Calculated properties

GeSSe in P3m1, on the lattice of SnSSe; PBE+D3(BJ) (remark: without LO-TO splitting); ω<sub>max</sub>(Γ) 305 1/cm
CsLaMoO5 in P4/nmm, at 9 GPa; PBEsol (remark: doubtful); CBM effective mass 4.15 m0
KGdIr<sub>2</sub>S<sub>6</sub> in P4/mmm, at 1 GPa; PBE; computed bandgap 0.00 eV
Fe4O5 in Cmcm; LDA+U (remark: doubtful); volume per atom 9.7 Å^3/atom; vs observed: volume = 9.94 Å³/atom (diffraction)
Gd7Ni5In6Ge3 in P-6; PBE+U; volume per atom 21.5 Å^3/atom
HfTi<sub>3</sub>Si<sub>8</sub> in Amm2, +4.5% shear strain between [100] and [010]; PET-OMAD-S (machine-learned potential); strain-induced change in total energy 11.30 meV atom⁻¹; τ 5.597 GPa
Li<sub>2</sub>LaNdO<sub>4</sub> in I-4m2; PBEsol; maximum local spin moment 2.822 μ_B
SrAl<sub>2</sub>NbO<sub>6</sub> in I-42m; SevenNet-l3i5 (machine-learned potential); lowest optical phonon frequency at Γ (imaginary shown as negative) -271.1 1/cm
rock-salt ZrN in Fm-3m, +3% uniaxial strain along [111]; rSCAN; density of states N(E) averaged over approximately E<sub>F</sub> ± 0.2 eV 0.316 states/eV per atom; ⟨v<sub>F</sub>⟩ 10.29 10⁵ m/s
IrMn in P4/mmm; MACE-MPA-0 (machine-learned potential); volume per atom 13.7 Å^3/atom; vs observed: volume = 13.53 Å³/atom (diffraction)
Au<sub>3</sub>Cu<sub>5</sub>Sb<sub>8</sub> in P-3m1, +2% biaxial strain in the (0001) plane; r²SCAN; density of states N(E) averaged over approximately E<sub>F</sub> ± 0.4 eV 0.421 states/eV per atom; strain-induced change in total energy 7.075 meV atom⁻¹; mean in-plane normal stress in the tension-positive convention 2.811 GPa
Sc<sub>3</sub>InAl<sub>2</sub>N<sub>6</sub> in Cm, -1.5% biaxial strain in the (001) plane; PBEsol; cell parameter a 15.71 Å; b-axis lattice constant 3.054 Å; c 5.411 Å; density ρ 5.252 g cm⁻³; mean nearest-neighbour distance 2.120 Å; shortest In–neighbor distance in the first coordination shell 2.194 Å
WS2, sheet; SCAN; lowest optical phonon frequency at Γ (imaginary shown as negative) 303.1 1/cm
Ca2LaCP in P4mm; LDA; density of states N(E) averaged over approximately E<sub>F</sub> ± 0.2 eV 0.093 states/eV per atom
NbSbBr in P3m1; rev-vdW-DF2; density of states N(E) averaged over approximately E<sub>F</sub> ± 0.2 eV 0.819 states/eV per atom; ⟨v<sub>F</sub>⟩ 3.206 10⁵ m/s
AlGa<sub>2</sub>N<sub>3</sub> in Cc, -1.5% uniaxial strain along [100]; PBEsol; m<sub>h</sub>* (harmonic average over directions) 0.509 m0; strain-induced change in total energy 2.299 meV atom⁻¹; σ<sub>uniaxial</sub> (tensile > 0) -4.298 GPa
Ge<sub>3</sub>N<sub>4</sub> in P31c, -1.6% biaxial strain in the (0001) plane; HSE06@PBE; computed E<sub>g</sub> (direct) 4.076 eV
La<sub>4</sub>Y<sub>2</sub>O<sub>9</sub> in C2/m, at 10 GPa; PBE; computed bandgap 3.79 eV
A15 Mo<sub>3</sub>Pt in Pm-3n, -2.4% uniaxial strain along [111], other dimensions held; PBEsol; density of states N(E) averaged over approximately E<sub>F</sub> ± 0.2 eV 0.960 states/eV per atom; strain-induced change in total energy 10.52 meV atom⁻¹; σ<sub>uniaxial</sub> (tensile > 0) -9.358 GPa
In<sub>2</sub>GaSe<sub>3</sub> in C2/m; HSE06@PBE; computed bandgap 1.39 eV
Hf<sub>5</sub>Zr<sub>2</sub>C<sub>7</sub> in I4/mmm; PET-OMAD-S (machine-learned potential); volume per atom 12.4 Å^3/atom
V<sub>2</sub>WNb<sub>2</sub>C<sub>5</sub> in R-3m; PBE; volume per atom 10.2 Å^3/atom
BaPb2Sn3O9 in P4/mmm, +2% biaxial strain in the (001) plane; PBE; cell parameter a 4.231 Å; c 12.28 Å; density ρ 7.943 g cm⁻³; mean nearest-neighbour distance 2.250 Å; shortest Sn–neighbor distance in the first coordination shell 2.032 Å; largest Sn–ligand distance in the first coordination shell 2.116 Å
Ta<sub>4</sub>FeS<sub>8</sub> in F-43m; r²SCAN; magnetic moment per atom 0.32 μB per atom
CaRu2ZrO6 in R32, at 10 GPa; PBEsol; computed bandgap 0.00 eV
β-InSe, -1.5% biaxial strain in the (0001) plane; LDA; CBM effective mass 0.08 m0; vs observed: unstrained InSe (phase not stated): electron mass = 0.143 m_e
BaPbNb2O6 in P4/mmm; PBEsol; bulk elastic modulus 191 GPa
Cd<sub>5</sub>S<sub>4</sub>Se in I4/mmm; LDA; cell parameter a 3.823 Å; c 27.02 Å; density ρ 6.470 g cm⁻³; mean nearest-neighbour distance 2.663 Å
NbSe2, sheet, on the lattice of MoSe2; PBEsol; work function φ 5.45 eV
trigonal Te in P3221, -1% uniaxial strain along [1-100]; PBE+D3(BJ); volume per atom 32.0 Å^3/atom; vs observed: unstrained Te (P3121): volume = 33.99 Å³/atom (diffraction)
TaMoCo<sub>6</sub> in P-6m2, -2.25% biaxial strain in the (0001) plane; PBEsol; cell parameter a 4.955 Å; c 4.119 Å; density ρ 11.96 g cm⁻³; mean nearest-neighbour distance 2.407 Å; shortest Ta–neighbor distance in the first coordination shell 2.478 Å; largest Ta–ligand distance in the first coordination shell 2.547 Å
cubic BaTiO<sub>3</sub> in Pm-3m; r²SCAN; CBM effective mass 0.64 m0; vs observed: BaTiO3 (P4mm): electron mass = 6.5 m_e (n-type)